{"compound": "trigonal SrAlGeH", "space_group": "P3m1", "system": "biaxially strained by +2% in the (10-10) plane, cell otherwise fixed", "method": "MS2", "computed smallest direct gap [eV]": 1.313}
{"compound": "orthorhombic TlNbF8 (thallium niobium fluoride)", "space_group": "Amm2", "system": "lattice fixed to that of ScNbF8", "method": "GW (G0W0 from HSE06)", "computed smallest direct gap [eV]": 6.395}
{"compound": "orthorhombic BeMg2SeTe2", "space_group": "Imm2", "system": "-2.4% equibiaxial strain in (010)", "method": "HSE06", "computed smallest direct gap [eV]": 2.229, "median energy of the optical transitions [eV]": 6.328, "energy relative to the unstrained cell [meV/atom]": 7.987, "mean in-plane stress, positive in tension [GPa]": -1.960}
{"compound": "triclinic C26H16", "space_group": "P-1", "method": "HSE06+D3(BJ)", "computed smallest direct gap [eV]": 0.482, "observed": "optical gap = 1.4 eV (lowest singlet exciton)"}
{"compound": "4H-SnS2", "method": "HSE06+D3(BJ)", "computed smallest direct gap [eV]": 2.419, "median energy of the optical transitions [eV]": 6.621, "observed": "SnS2 (CdI2 type, P-3m1): smallest direct gap = 2.88 eV (single crystal, forbidden direct transitions, optical absorption)"}
{"compound": "Cd4SeTeS2", "space_group": "Amm2", "method": "HSE06@PBE", "computed smallest direct gap [eV]": 1.060}
{"compound": "CdPb2ZnO4", "space_group": "Imm2", "system": "at 7.5 GPa", "method": "LDA", "computed smallest direct gap [eV]": 1.046}
{"compound": "In2Ga2BAs5", "space_group": "Cm", "method": "M05", "computed smallest direct gap [eV]": 1.594}
{"compound": "orthorhombic ZnHg2Te3 (zinc mercury telluride)", "space_group": "Cmc21", "method": "HSE06", "computed smallest direct gap [eV]": 0.649}
{"compound": "ScZn3AlO6", "space_group": "R3m", "system": "-2.25% biaxial strain in the (11-20) plane, other dimensions held", "method": "r²SCAN", "computed smallest direct gap [eV]": 2.719}
{"compound": "monoclinic Mg2CdGeO4", "space_group": "Cm", "method": "rev-vdW-DF2", "computed smallest direct gap [eV]": 1.113}
{"compound": "chalcopyrite MgSiAs2", "space_group": "I-42d", "system": "-1.5% equibiaxial strain in (100)", "method": "HLE17", "computed smallest direct gap [eV]": 1.973, "observed": "unstrained MgSiAs2 (I-42d): band gap = 1.83 eV"}